DFT (PBE) gives Ga1 In3 O6 (R3) an average volume per atom of 12.4 A^3/atom.
PET-MAD-S 1.6 (machine-learned potential) predicts that C2 Nb1 Ta1 (R-3m) ((0001) plane strained biaxially by +0.75%) has an average volume per atom of 11.3 A^3/atom.
DFT (PBEsol) gives ilmenite lithium niobate an average volume per atom of 11.0 A^3/atom. As measured, LiNbO3 (R-3) has a volume of 11.26 Å³/atom (diffraction).
PET-OMAD-S+D3(BJ) (machine-learned potential) predicts that scheelite-type NaO4I (I41/a) ((001) plane strained biaxially by -1.5%) has an average volume per atom of 13.5 A^3/atom. In the lab, unstrained NaO4I (I41/a) shows a volume of 14.18 Å³/atom (diffraction).
LAK gives HZO (HfZrO4) (P-4m2) an average volume per atom of 11.5 A^3/atom.
PET-OMat-S (machine-learned potential) predicts that zirconium carbide (ZrC) (P63mc) has an average volume per atom of 15.4 A^3/atom. When ZrC (Fm-3m) is measured, the volume is 12.98 Å³/atom (298 K, diffraction).
DFT (PBEsol) gives Mo3 W1 (P4/mmm) an average volume per atom of 15.4 A^3/atom.
DFT (PBE) predicts that Ge2 Ni2 Pt5 Sc4 (Pbam) has an average volume per atom of 16.3 A^3/atom.
r2SCAN+rVV10 predicts that Li1 Pt2 Sn1 (Fm-3m) has an average volume per atom of 15.5 A^3/atom.
MACE-MPA-0 (machine-learned potential) predicts that Hf2 O10 Zr3 (I4/mmm) ((001) plane strained biaxially by +2%) has an average volume per atom of 11.6 A^3/atom.
PET-OMat-S (machine-learned potential) gives N8 Sc7 Y1 (P2/m) ((001) plane strained biaxially by -1.5%) an average volume per atom of 11.7 A^3/atom.
SCAN predicts that In2GaAlN4 (P3m1) (+1.5% biaxial strain in the (11-20) plane) has an average volume per atom of 13.4 A^3/atom.